Simulation summary

| crystal | symmetry | case | theory | remark | result | expt. |
|---|---|---|---|---|---|---|
| ZrW2N3 | Cm, no. 8 | - | SevenNet-0 (machine-learned potential) | doubtful: it relaxed to a cell whose proportions differ from the given one's by over 8% | isotropic shear modulus μ (Hill approximation) 64.88 GPa; polycrystalline Young's modulus (Hill) 175.4 GPa; Poisson's ratio (Voigt–Reuss–Hill average) 0.351; longitudinal wave speed cL in a polycrystal 4.800 km/s; vt (polycrystal) 2.298 km/s; elastic-constant Debye temperature TD 343.0 K | - |
| Ti2MoRu | Fm-3m, no. 225 | - | v2-sregTM | - | calculated band gap 0.00 eV | - |
| Ru2Ga3 | I4/mmm | - | r²SCAN | doubtful | electronic density of states near the Fermi level (within about 0.2 eV) 0.338 states/eV per atom | - |
| WNb4 | P-1 | - | GGA-PBEsol | - | cell volume per atom 17.1 Å^3/atom | - |
| W3VCN | Imm2, no. 44 | +3% (010) biaxial strain, out-of-plane dimension fixed | PET-MAD-S 1.6 (machine-learned potential) | - | ΔE vs. the undeformed cell 43.06 meV/atom; avg. in-plane stress (+ = tension) 17.91 GPa | - |
| HfZrTiTe3S3 | P1, no. 1 | - | HSE06+D3(BJ) | - | calculated band gap 0.00 eV | - |
| Sc4ZrRh | P4/mmm, no. 123 | - | r²SCAN | - | formation energy from the elements -0.33 eV/atom | - |
| InZn2 | R-3m | - | DFT-LDA | - | cell volume per atom 19.1 Å^3/atom | - |
| InTe | R3m, no. 160 | under biaxial strain of -3% in the (0001) plane | HSE06+D3(BJ) | - | calculated minimum direct energy gap 1.628 eV; ΔE vs. the undeformed cell 13.87 meV/atom; avg. in-plane stress (+ = tension) -2.337 GPa | unstrained InTe (I4/mcm): band gap = 0.22 eV (polycrystal, optical absorption) |
| CsKGaInCl6 | R3, no. 146 | - | GGA-PBEsol | - | formation energy from the elements -1.46 eV/atom | - |
| CaAuAs | P6_3mc, no. 186 | - | DFT-LDA | - | lowest Γ-point phonon frequency excluding acoustic modes (imaginary reported as negative) 58.74 1/cm | - |
| C40 VSi2 | P6_222, no. 180 | -1.2% strain applied along the [11-20] axis | GGA-PBEsol | - | calculated band gap 0.00 eV | unstrained VSi2 (P6222): band gap = 0 eV (a metal, no gap) |
| Cd2Hg3Te5 | R3m, no. 160 | - | HSE | - | calculated minimum direct energy gap 0.387 eV | - |
| alpha-PbO2-type GeO2 | - | shear strain of +3% between the [010] and [100] directions | GGA-PBEsol | - | ΔE vs. the undeformed cell 4.221 meV/atom; shear stress σs 4.872 GPa | - |
| MAX-phase Nb2GaC | - | under biaxial strain of +0.75% in the (0001) plane | mBEEF | - | calculated band gap 0.00 eV | - |
| lithium niobite (LiNbO2) | - | +2% strain applied along the [11-20] axis | r²SCAN | - | isotropic average of the lattice thermal conductivity tensor at 300 K 18.21 W m-1 K-1; phonon thermal conductivity perpendicular to the c-axis at 300 K 25.04 W m-1 K-1; lattice thermal conductivity in the c direction at 300 K 4.536 W m-1 K-1; mean phonon thermal conductivity κph at 300 K, excluding phonon-isotope scattering 18.47 W m-1 K-1 | - |
| RbK4AuSb2 | R-3m | - | HSE | - | lowest Γ-point phonon frequency excluding acoustic modes (imaginary reported as negative) 37.06 1/cm | - |
| La3SnO | Pm-3m, no. 221 | under biaxial strain of +1.6% in the (001) plane | r²SCAN | without LO-TO splitting | maximum zone-center phonon frequency (no LO-TO splitting) 344 1/cm | - |
| LuSi2TaO8 | I-4m2 | on the lattice of LaSi2TaO8 | HSE | - | calculated minimum direct energy gap 4.838 eV | - |
| 2H-BaNiO3 | - | - | GGA-PBEsol | - | cell volume per atom 12.9 Å^3/atom | volume = 13.20 Å³/atom (diffraction) |
| CaGe | Cmcm | +3% biaxial strain in the (001) plane | MACE-MPA-0 (machine-learned potential) | - | cell volume per atom 26.0 Å^3/atom | - |
| Mn2WSi | Ama2, no. 40 | - | RPA@PBEsol | doubtful: it includes the strain energy of another functional's geometry | formation energy from the elements -0.10 eV/atom | - |
| SrCaAl | P4/nmm, no. 129 | cell parameters taken from SrCaZn | GGA-PBEsol | - | electronic density of states near the Fermi level (within about 0.2 eV) 1.108 states/eV per atom | - |
| AuCu5 | P-62m, no. 189 | - | AM05 | - | cell volume per atom 12.4 Å^3/atom | - |